compound & space group & system & method & κ_L [W/m-K] & isotope-pure lattice thermal conductivity (LTC) [W/m-K] & lattice contribution to the thermal conductivity with 100 nm grains [W/m-K] & lattice heat diffusivity [mm²/s] & constant-volume heat capacity [MJ/(m³ K)] & anharmonic phonon line width in % of frequency (heat-capacity-weighted average) & experimental value \\
\hline
cubic strontium fluoride & Fm-3m & at 300 K & DFT-r2SCAN & 10 & 10 & 6.8 & 4.3 & 2.32 & 2.3 & thermal conductivity = 9.9 W/(m K) (295 K) \\
Sr3Ni2O5 & Immm & at 600 K & r2SCAN+U & 3.4 & 3.4 & 2.7 & 1.2 & 2.91 & 6.2 & - \\
Ba2 In1 Te5 Y1 & Cmc2₁ & at 300 K & r2SCAN+rVV10 & 1.3 & 1.3 & 0.97 & 1.1 & 1.12 & 1.7 & - \\
CaFe2O4-type calcium gallate & - & at 600 K & DFT-r2SCAN & 4.1 & 4.1 & 3.6 & 1.1 & 3.76 & 4.9 & - \\